Computed values

We ran PBEsol on a sheet of Hf2ZrS6 (+1% biaxial strain in its plane) and found that its electron affinity is 5.21 eV.
We ran MACE-MPA-0 (machine-learned potential) on AlB3N4 (R3m) and found that its volume is 7.1 Å³ per atom.
When Ba2InNbO6 (P4/mmm) is calculated with HSE06@PBE, the theoretical band gap is 1.99 eV.
When a freestanding sheet of ZrSe2 is calculated with r2SCAN, the electron effective mass is 0.42 electron masses.
When TiTaRuAl (F-43m) (under 2 GPa) is calculated with PBE, the volume is 15.7 Å³ per atom.
We ran r2SCAN+D4 on ordered AlSe0.5S0.5 (P3m1) (P3m1 ordered phase, 33% dissimilar pairs) (remark: doubtful: it includes the strain energy of another functional's geometry) and found that its formation energy is -0.92 eV per atom.
When YAl2BN4 (P3m1) is calculated with LDA, the density of states within about 0.2 eV of the Fermi level is 0.159 states/eV per atom.
We ran PBE on Pb5STe4 (I4/mmm) (-1.5% biaxial strain in the (001) plane) and found that its lattice constant a is 4.514 Å, its lattice constant c is 32.35 Å, its density is 7.953 g/cm³, its mean distance to the nearest neighbour is 3.133 Å, its shortest distance from Pb to its first shell of neighbours is 2.983 Å and its longest distance from Pb to its first shell of neighbours is 3.389 Å.
When HfZrTiN3 (C2/m) (-0.5% biaxial strain in the (001) plane) is calculated with r2SCAN, the longest distance from Zr to its first shell of neighbours is 2.288 Å and the strain normal to the (001) plane is 0.390 %.
When SnGe4S2Se3 (R3m) (+2% biaxial strain in the (10-10) plane, other dimensions held) is calculated with LDA, the mean distance to the nearest neighbour is 2.638 Å, the shortest distance from Sn to its first shell of neighbours is 2.697 Å and the longest distance from Sn to its first shell of neighbours is 2.719 Å.
We ran MACE-MPA-0 (machine-learned potential) on a freestanding sheet of GeSSe (under an in-plane biaxial strain of -1%) and found that its energy relative to the unstrained cell is 2.252 meV/atom and its mean in-plane stress, positive in tension is -1.049 N/m.
We ran PBE0@PBE on Bi2O2S (I4/mmm) and found that its theoretical band gap is 2.10 eV.
We ran PBE on ordered PdGe0.5Si0.5 (Pmn21) (+3% [010] uniaxial strain) and found that its longest distance from Si to its first shell of neighbours is 2.941 Å and its mean transverse strain is -1.120 %.
We ran PET-OMat-S (machine-learned potential) on InGa4AlN6 (Cm) and found that its formation energy is -0.55 eV per atom.
We ran PBE on Al3P2As (P3m1) (-3.6% uniaxial deformation along [0001], cell otherwise fixed) and found that its theoretical smallest direct gap is 2.220 eV.
When MnPS3 (C2/m) is calculated with rev-vdW-DF2, the volume is 19.9 Å³ per atom.
When Cu2CoF5 (C2/c) is calculated with PBE+U, the volume is 12.3 Å³ per atom.
When AlBN2 (Pmc21) (+2% uniaxial strain along [100]) is calculated with PBEsol, the longest distance from Al to its first shell of neighbours is 1.892 Å and the mean transverse strain is -0.327 %.
When BiSbSeTe2 (Cm) (+3% biaxial strain parallel to (001)) is calculated with HSE06@PBE (remark: doubtful: the gap is so narrow that the bands may be crossed or inverted), the theoretical smallest direct gap is 0.094 eV.
When HfZr2S6 (P-3m1) is calculated with LDA, the volume is 17.9 Å³ per atom.
We ran r2SCAN on ordered NbAs0.375P0.625 (Cm) (+2% biaxial strain parallel to (001)) and found that its longest distance from Nb to its first shell of neighbours is 2.654 Å and its strain normal to the (001) plane is -1.577 %.
We ran optB86b-vdW on LaYAl2O6 (I-42m) (-4.5% uniaxial strain along [001]) (remark: doubtful) and found that its hole mass (harmonic mean over directions) is 1.918 m_e.
In experiments on GaP (F-43m), the highest zone-centre phonon is 364.2 cm⁻¹ (far-infrared ellipsometry). When wurtzite GaP (P63mc) is calculated with r2SCAN (remark: without LO-TO splitting), the highest zone-center phonon is 379 cm⁻¹.
We ran LDA on In2Al4Sb3As3 (Cm) (remark: doubtful: it includes the strain energy of another functional's geometry) and found that its formation energy is -0.23 eV per atom.